B2 MgTm in Pm-3m by PET-OMat-S (machine-learned potential) → mean atomic volume 26.3 Å3/atom; vs measured: volume = 25.47 Å³/atom (diffraction)
MgO2Zn in P4/mmm, +3% biaxial strain in the (001) plane, other dimensions held by vdW-DF-cx (remark: without LO-TO splitting) → ω_max(Γ) 478 cm⁻¹
Ni2In-type Mn2Sn in P6_3/mmc by PBEsol → mean atomic volume 15.2 Å3/atom; vs measured: volume = 15.48 Å³/atom (diffraction)
MoS4W, 2D sheet by HSEsol (remark: doubtful: the step to a band edge, which was taken from another method's bands, may not hold here) → theoretical E_g (direct) 0.325 eV
wurtzite GeSi by GW (G0W0 from PBEsol) → theoretical band gap 0.89 eV; vs measured: Si0.5Ge0.5 (alloy, amorphous): optical gap = 1.43 eV (film, hydrogenated a-Si,Ge:H, about 50 at.% Ge, magnetron sputtered, Tauc plot)
CHf5N4 in C2/m, -1.5% uniaxial strain along [010], other dimensions held by PBE → D(E) averaged from about 0.2 eV below to about 0.2 eV above E_F 0.274 states/eV per atom, energy relative to the unstrained structure 4.247 meV per atom, σ_uniaxial (tensile > 0) -7.632 GPa
F6MnNaV in P4_2nm, -0.5% biaxial strain in the (001) plane by r²SCAN (remark: doubtful: the run may have ended in a false, metastable or unconverged electronic or spin state) → D(E) averaged from about 0.4 eV below to about 0.4 eV above E_F 0.359 states/eV per atom, spin polarization near E_F 100 %
NiO6SbV in Cc, on the lattice of NiVBiO6 by RPBE → maximum spin magnetic moment on a single atom 1.508 Bohr magnetons